compound, symmetry, system, expt., functional, remark, average volume per atom [Å^3/atom]
BN4Sc2Y, Cm, at a pressure of 6 GPa, -, DFT (PBEsol), -, 11
ordered LiTa0.5Nb0.5O3, R3, -, -, PET-OMat-S (machine-learned potential), -, 11
Ge6PbSn, Pm, +2% (100) biaxial strain, -, GFN1-xTB (tight binding), -, 28
Al2Ru, P4/mmm, -, -, DFT-LDA, -, 16
CoPtSi2W8, P422, -, -, SevenNet-0 (machine-learned potential), -, 15
FeNiO2, C2/m, +1% [010] uniaxial strain, -, SevenNet-l3i5 (machine-learned potential), doubtful: it relaxed to a cell whose proportions differ from the given one's by over 8%, 10
W, P63/mmc, -, W (Im-3m): volume 15.85 Å³/atom (diffraction), DFT (PBE), -, 17
CrMoO6Sr2, P4/mmm, -, -, DFT-LDA, not the ground state, 11
Ag3As, Pmm2, -1% (001) biaxial strain, -, rev-vdW-DF2, -, 18
ClLaO, P4/nmm, -, "volume 19.47 Å³/atom (293 K, diffraction)", DFT-LDA, -, 18
ordered SrZr0.5Hf0.5O3, Pmm2, -, -, SevenNet-l3i5 (machine-learned potential), -, 15
CoCu2Ni2, R3m, at a pressure of 10 GPa, -, EAM (force field), -, 11
AlCoTa, Cmmm, at a pressure of 1.5 GPa, -, DFT (PBEsol), -, 14
CdO, P4_2/mnm, -, CdO (Fm-3m): volume 12.95 Å³/atom (diffraction), PET-MAD-S 1.6 (machine-learned potential), -, 17
ordered Sn0.25Si0.75C, P-43m, -1% (111) biaxial strain, -, MACE-MPA-0 (machine-learned potential), -, 12
zinc-blende Sn0.5Ge0.5, -, -, -, GFN1-xTB (tight binding), -, 28